DFT results

monoclinic GeOF$_{2}$ (space group #12)
functional: r2SCAN+rVV10
EFG tensor eigenvalue V$_{zz}$ for Ge: -8.86 ×10²¹ V/m²
germanium electric field gradient (EFG) asymmetry parameter: 0.05
Ge quadrupolar coupling magnitude: 42.0 MHz
highest NQR transition frequency for Ge: 7.00 MHz
EFG tensor eigenvalue V$_{zz}$ for O: 13.1 ×10²¹ V/m²
oxygen electric field gradient (EFG) asymmetry parameter: 0.84

CsUSeS (space group R3m)
functional: r2SCAN+rVV10
EFG tensor eigenvalue V$_{zz}$ for Cs: -15.9 ×10²¹ V/m²
cesium electric field gradient (EFG) asymmetry parameter: 0.00
Cs quadrupolar coupling magnitude: 1.32 MHz
highest NQR transition frequency for Cs: 0.283 MHz
EFG tensor eigenvalue V$_{zz}$ for Se: 0.82 ×10²¹ V/m²
selenium electric field gradient (EFG) asymmetry parameter: 0.00

tetragonal RuCoSe$_{2}$ (space group #115)
functional: r2SCAN+rVV10
EFG tensor eigenvalue V$_{zz}$ for Co: 1.20 ×10²¹ V/m²
cobalt electric field gradient (EFG) asymmetry parameter: 0.00
Co quadrupolar coupling magnitude: 12.2 MHz
highest NQR transition frequency for Co: 2.61 MHz
EFG tensor eigenvalue V$_{zz}$ for Ru: 0.77 ×10²¹ V/m²
ruthenium electric field gradient (EFG) asymmetry parameter: 0.00

monoclinic MoV$_{2}$Nb$_{8}$ (space group #12)
functional: r²SCAN
EFG tensor eigenvalue V$_{zz}$ for V: -0.57 ×10²¹ V/m²
vanadium electric field gradient (EFG) asymmetry parameter: 0.94
V quadrupolar coupling magnitude: 0.716 MHz
highest NQR transition frequency for V: 0.139 MHz
EFG tensor eigenvalue V$_{zz}$ for Mo: -2.12 ×10²¹ V/m²
molybdenum electric field gradient (EFG) asymmetry parameter: 0.08

orthorhombic stannic fluoride (space group #68)
functional: r2SCAN+rVV10
EFG tensor eigenvalue V$_{zz}$ for Sn: 7.34 ×10²¹ V/m²
tin electric field gradient (EFG) asymmetry parameter: 0.39
EFG tensor eigenvalue V$_{zz}$ for F: 12.2 ×10²¹ V/m²
fluorine electric field gradient (EFG) asymmetry parameter: 0.75

tetragonal barium yttrium niobate (space group #87)
functional: r²SCAN
EFG tensor eigenvalue V$_{zz}$ for Ba: -3.41 ×10²¹ V/m²
barium electric field gradient (EFG) asymmetry parameter: 0.00
Ba quadrupolar coupling magnitude: 19.4 MHz
highest NQR transition frequency for Ba: 9.72 MHz
EFG tensor eigenvalue V$_{zz}$ for Y: 0.027 ×10²¹ V/m²
yttrium electric field gradient (EFG) asymmetry parameter: 0.00

Ta3AlC2 (space group P63/mmc)
functional: r²SCAN
EFG tensor eigenvalue V$_{zz}$ for Al: -3.98 ×10²¹ V/m²
aluminum electric field gradient (EFG) asymmetry parameter: 0.00
Al quadrupolar coupling magnitude: 14.1 MHz
highest NQR transition frequency for Al: 4.23 MHz
EFG tensor eigenvalue V$_{zz}$ for C: -0.16 ×10²¹ V/m²
carbon electric field gradient (EFG) asymmetry parameter: 0.00

hcp Zn (space group P63/mmc)
functional: r²SCAN
EFG tensor eigenvalue V$_{zz}$ for Zn: 4.07 ×10²¹ V/m²
zinc electric field gradient (EFG) asymmetry parameter: 0.00
Zn quadrupolar coupling magnitude: 12.0 MHz
highest NQR transition frequency for Zn: 3.60 MHz
experimental value: quadrupole coupling 12.34 MHz (for Zn, for ⁶⁷Zn, at 4.2 K, by Mössbauer spectroscopy, on a polycrystal)

Ag6SiF12 (space group R-3)
functional: r²SCAN
EFG tensor eigenvalue V$_{zz}$ for Ag: 3.10 ×10²¹ V/m²
silver electric field gradient (EFG) asymmetry parameter: 0.34
EFG tensor eigenvalue V$_{zz}$ for Si: 0.13 ×10²¹ V/m²
silicon electric field gradient (EFG) asymmetry parameter: 0.00

PrNpO2I2 (space group P4mm)
functional: r2SCAN+rVV10
EFG tensor eigenvalue V$_{zz}$ for O: 0.87 ×10²¹ V/m²
oxygen electric field gradient (EFG) asymmetry parameter: 0.11
O quadrupolar coupling magnitude: 0.536 MHz
highest NQR transition frequency for O: 0.160 MHz

tetragonal manganese(IV) oxide (space group #87)
functional: r2SCAN+U
EFG tensor eigenvalue V$_{zz}$ for Mn: 1.07 ×10²¹ V/m²
manganese electric field gradient (EFG) asymmetry parameter: 0.22
Mn quadrupolar coupling magnitude: 8.53 MHz
highest NQR transition frequency for Mn: 2.53 MHz

PaGe3 (space group Pm-3m)
functional: r²SCAN
EFG tensor eigenvalue V$_{zz}$ for Pa: 0.00 ×10²¹ V/m²
EFG tensor eigenvalue V$_{zz}$ for Ge: 16.6 ×10²¹ V/m²
germanium electric field gradient (EFG) asymmetry parameter: 0.00
Ge quadrupolar coupling magnitude: 78.7 MHz
highest NQR transition frequency for Ge: 13.1 MHz

monoclinic Ru$_{2}$Ba$_{2}$Ge$_{2}$N (space group #12)
functional: r²SCAN
EFG tensor eigenvalue V$_{zz}$ for N: -2.80 ×10²¹ V/m²
nitrogen electric field gradient (EFG) asymmetry parameter: 0.48
N quadrupolar coupling magnitude: 1.38 MHz
highest NQR transition frequency for N: 1.20 MHz

monoclinic Pt$_{2}$RhBa$_{8}$ (space group #12)
functional: r2SCAN+rVV10
EFG tensor eigenvalue V$_{zz}$ for Rh: 2.92 ×10²¹ V/m²
rhodium electric field gradient (EFG) asymmetry parameter: 0.35

monoclinic C$_{12}$H$_{22}$IPSi (space group #4)
functional: r2SCAN+rVV10
EFG tensor eigenvalue V$_{zz}$ for Si: 1.95 ×10²¹ V/m²
silicon electric field gradient (EFG) asymmetry parameter: 0.39
EFG tensor eigenvalue V$_{zz}$ for P: 0.73 ×10²¹ V/m²
phosphorus electric field gradient (EFG) asymmetry parameter: 0.85
EFG tensor eigenvalue V$_{zz}$ for I: -2.64 ×10²¹ V/m²
iodine electric field gradient (EFG) asymmetry parameter: 0.29

orthorhombic NiCoFeTa (space group #47)
functional: r²SCAN
EFG tensor eigenvalue V$_{zz}$ for Ta: 1.69 ×10²¹ V/m²
tantalum electric field gradient (EFG) asymmetry parameter: 0.50
Ta quadrupolar coupling magnitude: 129 MHz
highest NQR transition frequency for Ta: 27.0 MHz
EFG tensor eigenvalue V$_{zz}$ for Fe: 2.82 ×10²¹ V/m²
iron electric field gradient (EFG) asymmetry parameter: 0.13

tetragonal SnCsBrCl$_{2}$ (space group #140)
functional: r2SCAN+rVV10
EFG tensor eigenvalue V$_{zz}$ for Br: 21.8 ×10²¹ V/m²
bromine electric field gradient (EFG) asymmetry parameter: 0.00
Br quadrupolar coupling magnitude: 163 MHz
highest NQR transition frequency for Br: 81.5 MHz
EFG tensor eigenvalue V$_{zz}$ for Cl: 9.61 ×10²¹ V/m²
chlorine electric field gradient (EFG) asymmetry parameter: 0.05

monoclinic cobaltous thiocyanate (space group #12)
functional: r2SCAN+rVV10
EFG tensor eigenvalue V$_{zz}$ for Co: -12.5 ×10²¹ V/m²
cobalt electric field gradient (EFG) asymmetry parameter: 0.96
Co quadrupolar coupling magnitude: 127 MHz
highest NQR transition frequency for Co: 24.5 MHz
EFG tensor eigenvalue V$_{zz}$ for C: -3.03 ×10²¹ V/m²
carbon electric field gradient (EFG) asymmetry parameter: 0.11

cubic La$_{4}$PS$_{3}$ (space group #221)
functional: r2SCAN+rVV10
EFG tensor eigenvalue V$_{zz}$ for P: 0.00 ×10²¹ V/m²
EFG tensor eigenvalue V$_{zz}$ for S: 0.56 ×10²¹ V/m²
sulfur electric field gradient (EFG) asymmetry parameter: 0.00
S quadrupolar coupling magnitude: 0.943 MHz
highest NQR transition frequency for S: 0.472 MHz

Y4Ag3Al (space group Pmm2)
functional: r²SCAN
EFG tensor eigenvalue V$_{zz}$ for Al: 2.35 ×10²¹ V/m²
aluminum electric field gradient (EFG) asymmetry parameter: 0.17
Al quadrupolar coupling magnitude: 8.33 MHz
highest NQR transition frequency for Al: 2.48 MHz

rhombohedral Pt$_{2}$Rb$_{3}$O$_{6}$ (space group #148)
functional: r²SCAN
EFG tensor eigenvalue V$_{zz}$ for Rb: 5.52 ×10²¹ V/m²
rubidium electric field gradient (EFG) asymmetry parameter: 0.86
Rb quadrupolar coupling magnitude: 17.8 MHz
highest NQR transition frequency for Rb: 9.95 MHz

cubic NbTiBa$_{2}$O$_{6}$ (space group #225)
functional: r2SCAN+U
EFG tensor eigenvalue V$_{zz}$ for Ba: 0.00 ×10²¹ V/m²
EFG tensor eigenvalue V$_{zz}$ for Ti: 0.00 ×10²¹ V/m²
EFG tensor eigenvalue V$_{zz}$ for Nb: 0.00 ×10²¹ V/m²
EFG tensor eigenvalue V$_{zz}$ for O: 1.53 ×10²¹ V/m²
oxygen electric field gradient (EFG) asymmetry parameter: 0.00
O quadrupolar coupling magnitude: 0.946 MHz

C13H19AlCl2N2 (space group C2/c, No. 15)
functional: r2SCAN+rVV10
EFG tensor eigenvalue V$_{zz}$ for N: 5.43 ×10²¹ V/m²
nitrogen electric field gradient (EFG) asymmetry parameter: 0.49
N quadrupolar coupling magnitude: 2.68 MHz
highest NQR transition frequency for N: 2.34 MHz
EFG tensor eigenvalue V$_{zz}$ for Al: -1.94 ×10²¹ V/m²
aluminum electric field gradient (EFG) asymmetry parameter: 0.74

cubic Al$_{2}$NiHf$_{3}$N (space group #227)
functional: r²SCAN
EFG tensor eigenvalue V$_{zz}$ for Hf: -11.0 ×10²¹ V/m²
hafnium electric field gradient (EFG) asymmetry parameter: 0.44
Hf quadrupolar coupling magnitude: 893 MHz
highest NQR transition frequency for Hf: 187 MHz
EFG tensor eigenvalue V$_{zz}$ for Ni: -2.62 ×10²¹ V/m²
nickel electric field gradient (EFG) asymmetry parameter: 0.00